Relaxed structures from a DFT study of Zn on C's site in C (Fd-3m)

They can include metastable forms and reference structures, such as a clean host or a free molecule. Learned potentials proposed many of the starting structures, and made any amorphous part.

A periodic cell (C127Zn, charge +4), relaxed in DD-RSH-CAM:
128
Lattice="7.1195 -7.1195 0 7.1195 0 7.1195 0 -7.1195 7.1195" pbc="T T T"
C 4.866 -3.977 1.358
C 3.143 -2.256 1.366
C 6.494 -5.598 1.523
C 1.532 -0.64 1.532
C 7.565 -8.467 2.24
C 5.768 -6.673 2.243
C 3.995 -4.893 2.227
C 2.224 -3.122 2.228
C 6.68 -7.559 3.132
C 4.865 -5.764 3.144
C 8.45 -5.788 3.133
C 3.113 -4.004 3.115
C 6.646 -3.976 3.143
C 1.352 -2.255 3.145
C 4.893 -2.226 3.115
C 3.141 -0.474 3.143
C 7.557 -10.234 4.004
C 5.782 -8.456 4.007
C 9.343 -8.457 4.011
C 4.001 -6.686 4.006
C 7.563 -6.674 4.014
C 2.224 -4.891 3.996
C 5.781 -4.893 4.014
C 4.004 -3.114 4.004
C 6.675 -9.341 4.897
C 4.897 -7.563 4.898
C 8.454 -7.563 4.903
C 3.141 -5.754 4.865
C 6.675 -5.784 4.902
C 10.231 -5.785 4.897
C 1.352 -3.974 4.862
C 4.893 -4.003 4.893
C 8.454 -4.007 4.897
C 6.646 -2.253 4.864
C 3.113 -2.224 4.893
C 4.865 -0.465 4.863
C 7.565 -12 5.768
C 5.782 -10.232 5.781
C 9.344 -10.226 5.78
C 4.006 -8.457 5.782
C 7.563 -8.453 5.785
C 11.115 -8.455 5.781
C 2.234 -6.683 5.775
C 5.785 -6.675 5.786
C 9.342 -6.673 5.786
C 4.013 -4.893 5.782
C 7.564 -4.895 5.786
C 5.782 -3.123 5.782
C 1.532 -5.588 6.476
C 6.494 -0.63 6.485
C 3.143 -3.973 6.641
C 4.865 -2.252 6.65
C 6.68 -11.108 6.678
C 4.897 -9.341 6.675
C 8.454 -9.336 6.674
C 3.131 -7.559 6.679
C 6.675 -7.562 6.676
C 10.226 -7.564 6.674
C 4.902 -5.784 6.674
C 8.453 -5.785 6.676
C 11.999 -5.79 6.678
C 6.675 -4.011 6.674
C 10.231 -4.008 6.674
C 8.45 -2.242 6.678
Zn 7.562 -13.793 7.564
C 5.771 -11.998 7.561
C 9.353 -12.007 7.572
C 4.001 -10.233 7.551
C 7.564 -10.226 7.563
C 11.121 -10.235 7.576
C 2.233 -8.461 7.555
C 5.786 -8.453 7.563
C 9.342 -8.453 7.564
C 12.89 -8.469 7.566
C 4.014 -6.674 7.564
C 7.564 -6.674 7.564
C 11.116 -6.674 7.564
C 5.786 -4.895 7.564
C 9.342 -4.896 7.563
C 7.564 -3.123 7.564
C 8.45 -11.106 8.449
C 11.999 -7.558 8.449
C 3.131 -5.789 8.448
C 6.68 -2.24 8.449
C 6.675 -9.336 8.453
C 10.231 -9.34 8.453
C 4.902 -7.564 8.453
C 8.453 -7.562 8.451
C 6.675 -5.785 8.451
C 10.226 -5.785 8.453
C 4.897 -4.007 8.453
C 8.454 -4.012 8.453
C 11.126 -12.011 9.345
C 5.782 -10.225 9.345
C 9.346 -10.231 9.345
C 12.902 -10.235 9.346
C 4.013 -8.455 9.345
C 7.564 -8.453 9.341
C 11.122 -8.456 9.345
C 5.785 -6.673 9.341
C 9.342 -6.675 9.341
C 7.563 -4.895 9.342
C 9.354 -13.784 9.352
C 7.571 -11.997 9.36
C 10.234 -11.124 10.233
C 8.454 -9.341 10.23
C 12.015 -9.343 10.233
C 6.675 -7.564 10.225
C 10.231 -7.563 10.23
C 4.897 -5.785 10.229
C 8.454 -5.784 10.224
C 6.675 -4.007 10.23
C 11.12 -13.782 11.121
C 9.347 -12.011 11.127
C 12.901 -12.011 11.12
C 7.58 -10.234 11.123
C 11.124 -10.234 11.123
C 5.781 -8.455 11.113
C 9.346 -8.456 11.119
C 7.563 -6.674 11.113
C 12.015 -11.125 12.013
C 10.234 -9.343 12.014
C 8.45 -7.56 11.994
C 6.68 -5.789 11.995
C 12.888 -13.794 12.884
C 11.122 -12.012 12.901
C 9.347 -10.236 12.901
C 7.571 -8.47 12.887

A periodic cell (C127Zn, charge +3, net moment 1 μB), relaxed in DD-RSH-CAM:
128
Lattice="7.1195 -7.1195 0 7.1195 0 7.1195 0 -7.1195 7.1195" pbc="T T T"
C 4.868 -3.978 1.355
C 3.138 -2.251 1.353
C 6.494 -5.602 1.519
C 1.501 -0.634 1.527
C 5.775 -6.675 2.241
C 3.998 -4.893 2.227
C 2.225 -3.123 2.228
C 7.572 -8.484 2.256
C 6.681 -7.564 3.131
C 4.868 -5.767 3.142
C 8.453 -5.79 3.132
C 3.113 -4.004 3.116
C 6.65 -3.978 3.142
C 1.342 -2.255 3.146
C 4.892 -2.224 3.115
C 3.138 -0.46 3.143
C 7.559 -10.234 4.005
C 5.782 -8.455 4.008
C 9.345 -8.458 4.014
C 4.005 -6.683 4.003
C 7.563 -6.675 4.015
C 2.225 -4.891 3.996
C 5.782 -4.894 4.014
C 4.005 -3.115 4.005
C 6.675 -9.342 4.897
C 4.896 -7.564 4.898
C 8.455 -7.565 4.902
C 3.138 -5.769 4.867
C 6.675 -5.785 4.902
C 10.233 -5.785 4.899
C 1.342 -3.974 4.863
C 4.892 -4.005 4.895
C 8.456 -4.008 4.899
C 6.65 -2.251 4.868
C 3.113 -2.225 4.894
C 4.868 -0.462 4.867
C 7.572 -11.984 5.754
C 5.782 -10.231 5.783
C 9.345 -10.225 5.781
C 4.004 -8.454 5.785
C 7.563 -8.452 5.787
C 11.118 -8.456 5.782
C 2.243 -6.671 5.761
C 5.784 -6.675 5.787
C 9.343 -6.675 5.787
C 4.011 -4.892 5.782
C 7.564 -4.897 5.787
C 5.782 -3.123 5.784
C 1.501 -5.595 6.483
C 6.494 -0.627 6.49
C 6.681 -11.109 6.674
C 4.896 -9.341 6.675
C 8.455 -9.338 6.674
C 3.122 -7.558 6.68
C 6.675 -7.563 6.676
C 10.23 -7.564 6.675
C 4.898 -5.784 6.674
C 8.454 -5.786 6.677
C 12.003 -5.789 6.678
C 3.138 -3.978 6.656
C 6.675 -4.011 6.675
C 10.233 -4.008 6.675
C 4.868 -2.251 6.655
C 8.452 -2.24 6.68
Zn 7.592 -13.794 7.564
C 5.777 -12 7.562
C 9.361 -11.993 7.564
C 4.005 -10.236 7.554
C 7.564 -10.226 7.563
C 11.124 -10.232 7.575
C 2.241 -8.475 7.565
C 5.784 -8.452 7.564
C 9.343 -8.452 7.564
C 12.896 -8.468 7.567
C 4.009 -6.674 7.564
C 7.564 -6.675 7.565
C 11.121 -6.674 7.564
C 5.784 -4.896 7.565
C 9.343 -4.897 7.565
C 7.563 -3.123 7.566
C 8.452 -11.109 8.449
C 3.122 -5.79 8.45
C 6.675 -9.338 8.453
C 10.233 -9.34 8.454
C 4.897 -7.565 8.455
C 8.454 -7.563 8.453
C 12.003 -7.56 8.451
C 6.675 -5.786 8.453
C 10.23 -5.785 8.454
C 4.896 -4.008 8.454
C 8.455 -4.011 8.455
C 6.681 -2.24 8.455
C 11.123 -12.014 9.345
C 5.783 -10.225 9.345
C 9.346 -10.232 9.345
C 12.902 -10.237 9.346
C 4.011 -8.457 9.347
C 7.563 -8.452 9.341
C 11.123 -8.455 9.346
C 5.784 -6.674 9.342
C 9.343 -6.674 9.342
C 7.563 -4.896 9.342
C 9.363 -13.797 9.368
C 7.574 -12 9.359
C 10.234 -11.125 10.234
C 8.456 -9.34 10.23
C 12.016 -9.344 10.235
C 6.675 -7.564 10.227
C 10.233 -7.564 10.23
C 4.896 -5.785 10.231
C 8.455 -5.784 10.227
C 6.675 -4.007 10.232
C 11.124 -13.785 11.126
C 9.346 -12.013 11.128
C 12.902 -12.013 11.12
C 7.582 -10.234 11.124
C 11.124 -10.234 11.124
C 5.782 -8.455 11.115
C 9.346 -8.455 11.121
C 7.563 -6.673 11.115
C 12.016 -11.124 12.014
C 10.234 -9.343 12.014
C 8.453 -7.559 11.998
C 6.68 -5.785 11.998
C 12.894 -13.793 12.887
C 11.123 -12.013 12.903
C 9.346 -10.237 12.903
C 7.574 -8.468 12.889

A periodic cell (C127Zn, charge +2), relaxed in DD-RSH-CAM:
128
Lattice="7.1195 -7.1195 0 7.1195 0 7.1195 0 -7.1195 7.1195" pbc="T T T"
C 3.133 -2.247 1.348
C 4.873 -3.982 1.351
C 6.502 -5.62 1.51
C 1.46 -0.628 1.533
C 5.778 -6.676 2.243
C 4.002 -4.894 2.226
C 2.225 -3.124 2.23
C 7.579 -8.5 2.275
C 6.68 -7.569 3.135
C 4.872 -5.773 3.14
C 8.455 -5.793 3.132
C 3.114 -4.005 3.113
C 6.654 -3.982 3.14
C 4.893 -2.224 3.114
C 3.137 -0.454 3.145
C 1.336 -2.258 3.151
C 7.562 -10.234 4.005
C 5.781 -8.455 4.012
C 9.345 -8.459 4.017
C 4.007 -6.679 4.002
C 7.563 -6.677 4.016
C 2.227 -4.889 3.992
C 5.783 -4.895 4.013
C 4.006 -3.115 4.005
C 6.675 -9.343 4.898
C 4.893 -7.564 4.899
C 8.456 -7.566 4.904
C 3.137 -5.775 4.865
C 6.675 -5.786 4.903
C 10.235 -5.785 4.9
C 1.336 -3.971 4.858
C 4.893 -4.005 4.895
C 8.457 -4.008 4.9
C 3.114 -2.224 4.896
C 6.654 -2.247 4.87
C 4.872 -0.456 4.869
C 7.579 -11.968 5.734
C 2.244 -6.655 5.749
C 5.781 -10.231 5.785
C 9.345 -10.224 5.78
C 3.998 -8.452 5.787
C 7.562 -8.453 5.788
C 11.121 -8.454 5.784
C 5.782 -6.674 5.788
C 9.343 -6.674 5.788
C 4.01 -4.891 5.78
C 7.564 -4.896 5.788
C 5.784 -3.121 5.784
C 1.46 -5.601 6.476
C 6.502 -0.608 6.5
C 6.683 -11.111 6.669
C 4.894 -9.341 6.675
C 8.456 -9.339 6.674
C 3.111 -7.555 6.68
C 6.673 -7.564 6.676
C 10.232 -7.564 6.675
C 4.893 -5.784 6.675
C 8.455 -5.786 6.677
C 12.007 -5.789 6.678
C 3.133 -3.982 6.662
C 6.675 -4.009 6.676
C 10.234 -4.007 6.676
C 4.873 -2.247 6.659
C 8.453 -2.234 6.683
Zn 7.651 -13.794 7.565
C 5.784 -12.007 7.56
C 9.357 -11.989 7.55
C 4.006 -10.237 7.558
C 7.563 -10.227 7.562
C 11.126 -10.231 7.571
C 2.238 -8.479 7.579
C 5.782 -8.452 7.564
C 9.344 -8.452 7.564
C 12.904 -8.461 7.569
C 4.002 -6.674 7.565
C 7.562 -6.674 7.564
C 11.122 -6.674 7.565
C 5.782 -4.896 7.564
C 9.344 -4.896 7.565
C 7.563 -3.122 7.567
C 8.453 -11.114 8.446
C 3.111 -5.793 8.449
C 6.675 -9.339 8.453
C 10.234 -9.342 8.453
C 4.894 -7.564 8.454
C 8.455 -7.563 8.452
C 12.007 -7.559 8.452
C 6.673 -5.785 8.452
C 10.232 -5.785 8.454
C 4.894 -4.008 8.454
C 8.455 -4.01 8.456
C 6.683 -2.238 8.46
C 11.118 -12.016 9.342
C 5.784 -10.228 9.345
C 9.344 -10.233 9.343
C 12.901 -10.237 9.345
C 4.009 -8.457 9.349
C 7.564 -8.452 9.341
C 11.124 -8.455 9.344
C 5.782 -6.674 9.341
C 9.344 -6.674 9.341
C 7.562 -4.896 9.342
C 9.364 -13.813 9.38
C 7.575 -12.006 9.357
C 10.232 -11.126 10.234
C 8.457 -9.341 10.229
C 12.015 -9.344 10.235
C 6.675 -7.563 10.226
C 10.235 -7.563 10.23
C 4.894 -5.785 10.23
C 8.456 -5.782 10.226
C 6.675 -4.005 10.231
C 11.126 -13.789 11.128
C 9.345 -12.015 11.128
C 12.9 -12.013 11.118
C 7.581 -10.234 11.124
C 11.122 -10.234 11.124
C 5.783 -8.454 11.116
C 9.345 -8.454 11.12
C 7.563 -6.672 11.112
C 12.015 -11.124 12.013
C 10.232 -9.343 12.015
C 8.455 -7.556 11.997
C 6.68 -5.78 11.994
C 12.897 -13.792 12.886
C 11.125 -12.013 12.904
C 9.344 -10.235 12.906
C 7.575 -8.462 12.891

A periodic cell (C127Zn, charge +1, net moment 1 μB), relaxed in DD-RSH-CAM with forces of up to 0.24 eV/Å left:
128
Lattice="7.1195 -7.1195 0 7.1195 0 7.1195 0 -7.1195 7.1195" pbc="T T T"
C 4.866 -3.979 1.337
C 3.135 -2.241 1.339
C 6.479 -5.618 1.51
C 1.497 -0.597 1.484
C 7.574 -8.474 2.245
C 3.992 -4.891 2.225
C 2.223 -3.12 2.226
C 5.748 -6.666 2.254
C 6.675 -7.561 3.123
C 4.864 -5.78 3.141
C 8.452 -5.789 3.121
C 3.112 -4.003 3.113
C 6.664 -3.983 3.135
C 1.335 -2.241 3.132
C 4.896 -2.223 3.113
C 3.136 -0.448 3.133
C 7.567 -10.232 4.002
C 5.782 -8.455 4.006
C 9.344 -8.456 4.011
C 4 -6.674 4.005
C 7.561 -6.675 4.008
C 2.224 -4.89 3.995
C 5.779 -4.893 4.011
C 4.002 -3.112 4.003
C 6.676 -9.345 4.893
C 4.895 -7.563 4.894
C 8.454 -7.564 4.897
C 3.137 -5.781 4.87
C 6.675 -5.783 4.897
C 10.233 -5.784 4.893
C 1.333 -3.985 4.873
C 4.895 -4.003 4.895
C 8.454 -4.004 4.895
C 3.112 -2.223 4.895
C 6.666 -2.24 4.874
C 4.871 -0.444 4.871
C 7.578 -11.992 5.757
C 5.782 -10.233 5.783
C 9.343 -10.228 5.78
C 4.005 -8.454 5.784
C 7.561 -8.454 5.783
C 11.115 -8.454 5.781
C 2.257 -6.659 5.752
C 5.785 -6.675 5.784
C 9.341 -6.672 5.783
C 4.013 -4.892 5.78
C 7.563 -4.894 5.784
C 5.781 -3.119 5.783
C 1.496 -5.644 6.518
C 6.51 -0.595 6.52
C 6.679 -11.119 6.674
C 4.896 -9.343 6.673
C 8.454 -9.341 6.672
C 3.126 -7.558 6.673
C 6.676 -7.563 6.673
C 10.227 -7.564 6.672
C 4.901 -5.783 6.672
C 8.453 -5.784 6.673
C 11.999 -5.785 6.674
C 3.136 -3.984 6.669
C 6.675 -4.006 6.673
C 10.231 -4.002 6.674
C 4.87 -2.244 6.67
C 8.451 -2.227 6.678
C 9.374 -11.99 7.55
Zn 7.556 -13.768 7.581
C 5.753 -11.99 7.569
C 3.999 -10.23 7.561
C 7.561 -10.23 7.561
C 11.122 -10.233 7.564
C 2.251 -8.474 7.571
C 5.785 -8.453 7.561
C 9.339 -8.453 7.563
C 12.877 -8.474 7.557
C 4.013 -6.673 7.562
C 7.562 -6.673 7.562
C 11.113 -6.673 7.562
C 5.785 -4.894 7.564
C 9.339 -4.893 7.562
C 7.562 -3.117 7.563
C 8.451 -11.119 8.445
C 3.127 -5.786 8.449
C 6.679 -2.229 8.45
C 6.675 -9.34 8.452
C 10.231 -9.343 8.451
C 4.901 -7.563 8.453
C 8.453 -7.563 8.452
C 11.998 -7.561 8.452
C 6.676 -5.783 8.452
C 10.226 -5.783 8.453
C 4.897 -4.004 8.453
C 8.454 -4.006 8.453
C 11.125 -12.013 9.341
C 5.78 -10.226 9.343
C 9.342 -10.235 9.342
C 12.903 -10.233 9.342
C 4.014 -8.454 9.345
C 7.563 -8.452 9.341
C 11.117 -8.455 9.344
C 5.784 -6.671 9.342
C 9.339 -6.674 9.342
C 7.561 -4.893 9.342
C 9.372 -13.803 9.366
C 7.559 -11.998 9.361
C 10.235 -11.124 10.231
C 8.454 -9.343 10.23
C 12.015 -9.343 10.232
C 6.675 -7.562 10.228
C 10.232 -7.563 10.232
C 4.895 -5.783 10.232
C 8.454 -5.782 10.228
C 6.677 -4.001 10.232
C 11.121 -13.792 11.121
C 9.342 -12.013 11.123
C 12.902 -12.011 11.118
C 7.567 -10.232 11.124
C 11.122 -10.233 11.123
C 5.78 -8.452 11.116
C 9.342 -8.454 11.121
C 7.562 -6.672 11.117
C 12.015 -11.124 12.012
C 10.234 -9.342 12.013
C 8.454 -7.557 12.003
C 6.677 -5.783 12.002
C 12.877 -13.799 12.877
C 11.117 -12.01 12.901
C 9.341 -10.231 12.903
C 7.559 -8.466 12.884
